Computed values

When LiNbO2 (P63/mmc) is measured, the volume is 9.66 Å³/atom (diffraction). With DFT-r2SCAN, we obtain for layered LiNbO2 an average volume per atom of 9.5 Å³ per atom. Calculations on RbAlAs2 (space group P42/mnm, #136) with r2SCAN+rVV10 yield a principal EFG component Vzz at As of 27.22 10²¹ V/m², an EFG asymmetry parameter η at As of 0.25, a nuclear quadrupole resonance frequency of arsenic-75 of 103.4 MHz and a CQ(⁷⁵As) of 204.66 MHz. Calculations on Ca3SnSe4 (space group Pm-3m, #221) with r2SCAN+rVV10 yield a formation energy of -1.86 eV/atom. Calculations on CsHgAs (space group Cmcm, #63) with DFT-r2SCAN yield an average volume per atom of 39.8 Å³ per atom.